DFT results

- GaNbO4 (gallium niobate) (space group I-4, tetragonal): PBEsol (remark: doubtful) conduction-band effective mass 0.89 m0
- Al3 Bi1 O6 Sb2 (space group C2/m, monoclinic): MACE-MPA-0 (machine-learned potential) formation energy per atom -2.05 eV per atom
- C4 Cr4 N2 Nb1 Ta1 (space group Imm2, orthorhombic): HSE06 calculated VBM–CBM gap 0.00 eV
- rock-salt hafnium nitride (space group Fm-3m, cubic), +2% biaxial strain in the (111) plane: PBEsol ρ_ab (phonon-limited, 300 K) 12.31 uOhm cm, ρ_c (phonon-limited, 300 K) 12.16 uOhm cm, electron-phonon interaction constant lambda 0.743, electronic mean free path ℓ at room temperature 5.670 nm [measured: unstrained HfN (Fm-3m): resistivity = 33 μΩ cm (295 K, handbook value)]
- AlNb2C2 (space group Immm), on the lattice of ZrNb2C2: HSE06 softest optical mode frequency at q = 0 (negative if unstable) 96.14 cm^-1
- Ga1 O1 P1 Sr1 (space group P3m1, trigonal): r2SCAN crystal density 4.313 g cm⁻³, nearest-neighbor distance averaged over all atoms 2.144 angstrom, cell length a 3.902 angstrom, lattice parameter c 5.966 angstrom
- Zr4HfRu (space group P4/mmm): PBEsol ρ_0λ within the basal plane 7.678 10⁻¹⁶ Ω m², c-axis resistivity scaling figure of merit (ρ_0λ) 31.81 10⁻¹⁶ Ω m², Poisson's ratio from the Hill-averaged bulk and shear moduli 0.307, longitudinal wave speed c_L in a polycrystal 4.648 km/s, polycrystalline shear wave velocity 2.453 km/s, θ_D from elastic constants 299.5 K
- AlNbO4 (aluminum niobate) (space group I-4m2, tetragonal), +2% biaxial strain in the (001) plane, other dimensions held: TASK calculated VBM–CBM gap 2.58 eV
- Bi1 Ca1 In4 Sb1 (space group Cm, monoclinic): vdW-DF3-opt2 atomic volume 27.7 Å³ per atom
- Ni2InSn (space group P63/mmc): HSEsol atomic volume 15.4 Å³ per atom
- Hf4AgC2S (space group P-6m2): MACE-MPA-0 (machine-learned potential) elastic stiffness coefficient c44 68.67 GPa, Poisson's ratio from the Hill-averaged bulk and shear moduli 0.277, longitudinal wave speed c_L in a polycrystal 4.651 km/s, polycrystalline shear wave velocity 2.584 km/s, θ_D from elastic constants 340.2 K
- ZrPtGe (space group F-43m), at 6 GPa: DD-r²SCANH calculated VBM–CBM gap 1.66 eV
- Ni2In (space group Fd-3m): LDA Poisson's ratio from the Hill-averaged bulk and shear moduli 0.409, longitudinal wave speed c_L in a polycrystal 4.718 km/s, polycrystalline shear wave velocity 1.852 km/s, θ_D from elastic constants 265.6 K
- Ge3 Nb4 Ni4 Si1 (space group I4mm, tetragonal), +1.5% uniaxial strain along [110]: r²SCAN+SOC N(E) within ~0.4 eV of E_F 0.698 states/eV per atom, strain energy 1.765 meV per atom, uniaxial stress (+ tensile, − compressive) 2.681 GPa
- YBiO2I2 (space group P4mm), +1% biaxial strain in the (001) plane: LDA calculated VBM–CBM gap 1.77 eV
- Al6 Co3 Ni1 Ti2 (space group I4mm, tetragonal), at 3 GPa: OFR2 atomic volume 12.6 Å³ per atom